compound & symmetry & method & volume [Å³/atom] & experiment \\
\hline
LiMgIn₃P₄ & No. 23 & r²SCAN+rVV10 & 23.0 & - \\
Tl2GaSn(AsO4)3 & P213 & DFT (r2SCAN) & 14.2 & - \\
Cu₂HgGeSeS₃ & No. 8 & r²SCAN+rVV10 & 20.4 & - \\
Na₂LiTaNb₂O₆ & No. 63 & DFT (r2SCAN) & 10.4 & - \\
ZnNiAl₄O₈ & No. 216 & r²SCAN+U & 9.4 & - \\
Ra₄ZrTi₂SnO₁₂ & No. 166 & hybrid DFT (HSE06) & 13.9 & - \\
CsTaN₂ & No. 122 & DFT (r2SCAN) & 21.3 & - \\
Y4BrCl3 & P3m1 & r²SCAN+rVV10 & 28.2 & - \\
Tl₂MnTeO₆ & No. 163 & DFT (r2SCAN) & 17.4 & - \\
Ga₂SiS & No. 122 & DFT (r2SCAN) & 21.5 & - \\
ordered Mg₃As₁.₅P₀.₅ & No. 206 & r²SCAN+rVV10 & 22.9 & - \\
Cu2S & P63/mmc & HSE06+D3 & 14.2 & Cu2S (P43212): volume 15.02 Å³/atom (diffraction) \\
ilmenite-type manganese metagermanate & No. 148 & r²SCAN+U & 10.5 & MnGeO3 (Pbca): volume 12.07 Å³/atom (diffraction) \\
EuZnIn & No. 62 & DFT (r2SCAN) & 24.9 & - \\
cobalt arsenic sulfide (CoAsS) & No. 31 & DFT (r2SCAN) & 14.7 & CoAsS (Pca21): volume 14.51 Å³/atom (diffraction) \\
Sr₅Nb₄O₁₅ & No. 150 & DFT (r2SCAN) & 13.3 & Sr5Nb4O15 (P-3c1): volume 13.30 Å³/atom (293 K, diffraction) \\
Rb₈AuIn₁₁ & No. 167 & DFT (r2SCAN) & 42.1 & - \\
CCPS (CuCrP₂S₆) & No. 14 & r²SCAN+rVV10 & 19.7 & CuCrP2S6 (Pc): volume 19.53 Å³/atom (diffraction) \\
LaYTi₂O₅S₂ & No. 129 & DFT (r2SCAN) & 15.5 & - \\
HgZnGeTe₄ & No. 82 & r²SCAN+rVV10 & 31.2 & - \\
Mg2Pd2GeTe & P-4m2 & r²SCAN+rVV10 & 19.6 & - \\
NaMo₂O₆ & No. 85 & r²SCAN+U & 12.4 & - \\
ilmenite-type LiNbO3 & R-3 & HSEsol & 10.9 & volume 11.26 Å³/atom (diffraction) \\
FeCoAl & P3m1 & DFT (r2SCAN) & 11.6 & - \\